KCuS (No. 194); r2SCAN+rVV10 with independent particles and HSE06's gap; high-frequency dielectric constant ε∞ in the independent-particle approximation 5.15; variation of the optical absorption onset with polarisation 2.30 eV; photovoltaic efficiency limit for an absorber thickness of 500 nm 27.5 %; α at λ = 589 nm 4.36 per μm
Ba₃MgTe₂F₄ (No. 119); r2SCAN with independent particles and HSE06's gap; high-frequency dielectric constant ε∞ in the independent-particle approximation 4.07; Abbe value 15.0; variation of the optical absorption onset with polarisation 0.16 eV; α at λ = 589 nm 0.00 per μm
Mg₂ZnBN₃ (No. 160); r2SCAN+rVV10 with independent particles and HSE06's gap; high-frequency dielectric constant ε∞ in the independent-particle approximation 4.21; variation of the optical absorption onset with polarisation 2.87 eV; photovoltaic efficiency limit for an absorber thickness of 500 nm 19.1 %; α at λ = 589 nm 0.00 per μm
InOBr (No. 59); r2SCAN+rVV10 with independent particles and r2SCAN+rVV10's gap; high-frequency dielectric constant ε∞ in the independent-particle approximation 4.10; Abbe value 15.4; variation of the optical absorption onset with polarisation 0.27 eV
Ba3Hf2O7 (I4/mmm); r2SCAN with independent particles and HSE06's gap; high-frequency dielectric constant ε∞ in the independent-particle approximation 3.93; Abbe value 40.9; variation of the optical absorption onset with polarisation 0.17 eV; α at λ = 589 nm 0.00 per μm
SnWO₃F₂ (No. 1); r2SCAN with independent particles and HSE06's gap; high-frequency dielectric constant ε∞ in the independent-particle approximation 4.11; Abbe value 18.0; variation of the optical absorption onset with polarisation 0.26 eV; photovoltaic efficiency limit for an absorber thickness of 500 nm 0.1 %; α at λ = 589 nm 0.00 per μm
SnNb2O6 (R3); r2SCAN with independent particles and HSE06's gap; high-frequency dielectric constant ε∞ in the independent-particle approximation 5.23; Abbe value 18.0; α at λ = 589 nm 0.00 per μm
BC₂N (No. 38); r2SCAN+rVV10 with independent particles and HSE06's gap; high-frequency dielectric constant ε∞ in the independent-particle approximation 7.67; variation of the optical absorption onset with polarisation 0.34 eV; photovoltaic efficiency limit for an absorber thickness of 500 nm 21.7 %
KBeB₃C₂ (No. 19); an independent-particle absorption spectrum (r2SCAN+rVV10, shifted to HSE06's gap); high-frequency dielectric constant ε∞ in the independent-particle approximation 5.81; IPA birefringence Δn(0) in the static limit 0.162; long-wavelength refractive index (IPA) 2.41; variation of the optical absorption onset with polarisation 0.86 eV; calculated absorption onset relative to the band gap 0.87 eV
SrGaGeH (No. 156); r2SCAN with independent particles and r2SCAN's gap; high-frequency dielectric constant ε∞ in the independent-particle approximation 13.55; variation of the optical absorption onset with polarisation 0.54 eV
Rb2OTe (Cmc21); r2SCAN with independent particles and HSE06's gap; high-frequency dielectric constant ε∞ in the independent-particle approximation 3.77; Abbe value 10.5; variation of the optical absorption onset with polarisation 0.15 eV; photovoltaic efficiency limit for an absorber thickness of 500 nm 3.1 %; α at λ = 589 nm 0.00 per μm
Ba₂TiSnO₆ (No. 166); r2SCAN with independent particles and G0W0's gap; high-frequency dielectric constant ε∞ in the independent-particle approximation 4.38; Abbe value 28.7; variation of the optical absorption onset with polarisation 0.13 eV; α at λ = 230 nm 23.34 per μm
2H delafossite CuAlO₂; r2SCAN+rVV10 with independent particles and HSE06's gap; high-frequency dielectric constant ε∞ in the independent-particle approximation 4.63; Abbe value 14.5; variation of the optical absorption onset with polarisation 0.10 eV; α at λ = 589 nm 0.00 per μm; vs experiment: CuAlO2 (R-3m): electronic permittivity = 5.1 (single crystal, in the basal plane, fit to refractive-index dispersion from interference fringes)
3R-AgInO₂; r2SCAN+rVV10 with independent particles and HSE06's gap; high-frequency dielectric constant ε∞ in the independent-particle approximation 4.65; variation of the optical absorption onset with polarisation 0.83 eV; photovoltaic efficiency limit for an absorber thickness of 500 nm 1.7 %; α at λ = 589 nm 0.00 per μm
WTeO₅ (No. 4), gap: HSE06, wavelength: 589, thickness: 500; r2SCAN+rVV10 with independent particles and HSE06's gap; high-frequency dielectric constant ε∞ in the independent-particle approximation 4.73
K₃Cu₃Sb₂ (No. 166); r2SCAN+rVV10 with independent particles and HSE06's gap; high-frequency dielectric constant ε∞ in the independent-particle approximation 7.96; variation of the optical absorption onset with polarisation 0.74 eV; photovoltaic efficiency limit for an absorber thickness of 500 nm 25.9 %; α at λ = 589 nm 6.34 per μm
Li₄CaSn₄Te₇ (No. 164); r2SCAN+rVV10 with independent particles and HSE06's gap; high-frequency dielectric constant ε∞ in the independent-particle approximation 14.29; variation of the optical absorption onset with polarisation 0.12 eV; photovoltaic efficiency limit for an absorber thickness of 30 nm 13.9 %; α at λ = 589 nm 22.88 per μm
LiCuS (No. 194); r2SCAN+rVV10 with independent particles and HSE06's gap; high-frequency dielectric constant ε∞ in the independent-particle approximation 6.60; variation of the optical absorption onset with polarisation 1.77 eV; photovoltaic efficiency limit for an absorber thickness of 500 nm 18.6 %; α at λ = 589 nm 0.00 per μm
LiSr₂NCl₂ (No. 164); r2SCAN with independent particles and HSE06's gap; high-frequency dielectric constant ε∞ in the independent-particle approximation 3.78; Abbe value 15.1; variation of the optical absorption onset with polarisation 0.06 eV; photovoltaic efficiency limit for an absorber thickness of 500 nm 2.6 %; α at λ = 589 nm 0.00 per μm
CdIn₂S₄ (No. 164); r2SCAN with independent particles and r2SCAN's gap; high-frequency dielectric constant ε∞ in the independent-particle approximation 6.24; variation of the optical absorption onset with polarisation 0.52 eV; vs experiment: CdIn2S4 (Fd-3m): electronic permittivity = 6.5
K₂SnI₄ (No. 12); r2SCAN+rVV10 with independent particles and HSE06's gap; high-frequency dielectric constant ε∞ in the independent-particle approximation 3.96; variation of the optical absorption onset with polarisation 1.21 eV; photovoltaic efficiency limit for an absorber thickness of 500 nm 11.2 %; α at λ = 589 nm 0.00 per μm
InGeTe₃ (No. 148); an independent-particle absorption spectrum (r2SCAN, shifted to HSE06's gap); high-frequency dielectric constant ε∞ in the independent-particle approximation 12.76; variation of the optical absorption onset with polarisation 0.01 eV; calculated absorption onset relative to the band gap 0.35 eV
K3P4F3 (P2/m), gap: HSE06, wavelength: 589, thickness: 500; r2SCAN with independent particles and HSE06's gap; high-frequency dielectric constant ε∞ in the independent-particle approximation 5.56
chalcopyrite CdGeP₂; r2SCAN with independent particles and r2SCAN's gap; high-frequency dielectric constant ε∞ in the independent-particle approximation 11.06; variation of the optical absorption onset with polarisation 0.22 eV; vs experiment: electronic permittivity = 9.85 (chalcopyrite)